{"formula": "Mo-Ag compound MoAg", "sg": "Pm-3m", "xc": "RPBE", "remark": "without LO-TO splitting", "highest Γ-point phonon frequency [1/cm]": 165}
{"formula": "hexagonal lanthanum bromide", "sg": "P63/m", "xc": "PBE", "remark": "without LO-TO splitting", "highest Γ-point phonon frequency [1/cm]": 148}
{"formula": "gallium aluminum arsenide (Ga2AlAs3)", "sg": "P3m1", "case": "-1% [11-20] uniaxial strain", "xc": "PBEsol", "remark": "without LO-TO splitting", "highest Γ-point phonon frequency [1/cm]": 365}
{"formula": "TiSiO4", "sg": "F222", "xc": "SevenNet-0+D3(BJ) (machine-learned potential)", "remark": "without LO-TO splitting", "highest Γ-point phonon frequency [1/cm]": 1099}
{"formula": "barium europium tin oxide (BaEuSn2O6)", "sg": "P4/mmm", "xc": "PET-OMat-S (machine-learned potential)", "remark": "without LO-TO splitting", "highest Γ-point phonon frequency [1/cm]": 697}
{"formula": "silicon carbide", "sg": "P3m1", "xc": "PBEsol", "remark": "without LO-TO splitting", "highest Γ-point phonon frequency [1/cm]": 909, "experiment": "SiC (3-layer polytype, F-43m): highest zone-centre phonon 795 cm⁻¹ (Raman)"}
{"formula": "magnesium cadmium telluride (MgCdTe2)", "sg": "P-4m2", "xc": "PBE", "remark": "without LO-TO splitting", "highest Γ-point phonon frequency [1/cm]": 247}
{"formula": "L12 Fe3Pt", "sg": "Pm-3m", "xc": "MEAM (force field)", "remark": "without LO-TO splitting", "highest Γ-point phonon frequency [1/cm]": 230}
{"formula": "tantalum tungsten sulfide (TaWS4)", "case": "2D form, +1.5% in-plane uniaxial strain perpendicular to the shortest lattice vector, other dimensions fixed", "xc": "PBEsol", "remark": "without LO-TO splitting", "highest Γ-point phonon frequency [1/cm]": 396}
{"formula": "Ge1 O4 Sn1", "sg": "Cmmm", "case": "+0.8% [100] uniaxial strain", "xc": "rigid-ion Morse (force field)", "remark": "without LO-TO splitting", "highest Γ-point phonon frequency [1/cm]": 911}
{"formula": "gallium aluminum antimonide (GaAlSb2)", "sg": "P-4m2", "xc": "PBE", "remark": "without LO-TO splitting", "highest Γ-point phonon frequency [1/cm]": 316}
{"formula": "AuLi", "sg": "P63/mmc", "case": "on the lattice of AuSn", "xc": "PBEsol", "remark": "without LO-TO splitting", "highest Γ-point phonon frequency [1/cm]": 259}
{"formula": "calcium lead hafnium oxide (CaPbHf2O6)", "sg": "Amm2", "xc": "MACE-MPA-0 (machine-learned potential)", "remark": "without LO-TO splitting", "highest Γ-point phonon frequency [1/cm]": 748}
{"formula": "hafnium zirconium selenide (Hf3ZrSe8)", "sg": "P-42m", "xc": "PBEsol", "remark": "without LO-TO splitting", "highest Γ-point phonon frequency [1/cm]": 235}
{"formula": "As1 Ga1 In1 Sb1", "sg": "R3m", "case": "ε_biax = +3.6% in the (0001) plane", "xc": "revPBE", "remark": "without LO-TO splitting", "highest Γ-point phonon frequency [1/cm]": 199}
{"formula": "L12 TiCo3", "sg": "Pm-3m", "xc": "PBEsol", "remark": "without LO-TO splitting", "highest Γ-point phonon frequency [1/cm]": 292}
{"formula": "lead hafnium zirconium oxide (Pb3HfZr2O9)", "sg": "P3m1", "xc": "SevenNet-l3i5 (machine-learned potential)", "remark": "without LO-TO splitting", "highest Γ-point phonon frequency [1/cm]": 751}
{"formula": "zincblende aluminum nitride", "xc": "PBE", "remark": "without LO-TO splitting", "highest Γ-point phonon frequency [1/cm]": 637, "experiment": "AlN (F-43m): highest zone-centre phonon 646 cm⁻¹ (film, infrared spectroscopic ellipsometry)"}
{"formula": "As1 In6 P5", "sg": "C222", "case": "-2.4% (001) biaxial strain, out-of-plane dimension fixed", "xc": "GFN1-xTB (tight binding)", "remark": "without LO-TO splitting", "highest Γ-point phonon frequency [1/cm]": 375}
{"formula": "Hf1 N2 O1 Ti1", "sg": "Cm", "xc": "MACE-MPA-0 (machine-learned potential)", "remark": "without LO-TO splitting", "highest Γ-point phonon frequency [1/cm]": 723}
{"formula": "scandium gallium nitride (ScGaN2)", "sg": "R-3m", "case": "ε_biax = -0.5% in the (0001) plane", "xc": "PBE", "remark": "without LO-TO splitting", "highest Γ-point phonon frequency [1/cm]": 626}
{"formula": "RuCo3Si8", "sg": "C2/m", "xc": "GFN1-xTB (tight binding)", "remark": "without LO-TO splitting", "highest Γ-point phonon frequency [1/cm]": 415}
{"formula": "potassium zinc phosphide (KZnP)", "sg": "P63/mmc", "case": "ε_biax = +2% in the (0001) plane", "xc": "r2SCAN", "remark": "without LO-TO splitting", "highest Γ-point phonon frequency [1/cm]": 296}
{"formula": "titanium indium carbide (Ti2InC)", "sg": "P63/mmc", "xc": "CHGNet 0.3.0 (machine-learned potential)", "remark": "without LO-TO splitting", "highest Γ-point phonon frequency [1/cm]": 468}
{"formula": "mercury zinc selenide (HgZnSe2)", "sg": "R3m", "xc": "Stillinger-Weber (force field)", "remark": "without LO-TO splitting", "highest Γ-point phonon frequency [1/cm]": 317}
{"formula": "GeS2", "sg": "Pa-3", "xc": "optB88-vdW", "remark": "without LO-TO splitting", "highest Γ-point phonon frequency [1/cm]": 247}
{"formula": "Hg2 S2 Se1 Zn1", "sg": "P3m1", "xc": "Stillinger-Weber (force field)", "remark": "without LO-TO splitting", "highest Γ-point phonon frequency [1/cm]": 420}
{"formula": "Mg4 Sb2 Se1", "sg": "P4/mmm", "xc": "LDA", "remark": "without LO-TO splitting", "highest Γ-point phonon frequency [1/cm]": 282}
{"formula": "HfPtSi", "sg": "Pnma", "xc": "PET-MAD-S 1.6 (machine-learned potential)", "remark": "without LO-TO splitting", "highest Γ-point phonon frequency [1/cm]": 391}
{"formula": "Al2 C1 Hf4 N1", "sg": "P-3m1", "xc": "PET-OMat-S (machine-learned potential)", "remark": "without LO-TO splitting", "highest Γ-point phonon frequency [1/cm]": 612}
{"formula": "tungsten ruthenium oxide (WRu3O8)", "sg": "Cmmm", "xc": "MACE-MPA-0 (machine-learned potential)", "remark": "without LO-TO splitting", "highest Γ-point phonon frequency [1/cm]": 605}
{"formula": "Th-Dy compound ThDy", "sg": "Pm-3m", "xc": "SevenNet-0 (machine-learned potential)", "remark": "not the ground state; without LO-TO splitting", "highest Γ-point phonon frequency [1/cm]": 57}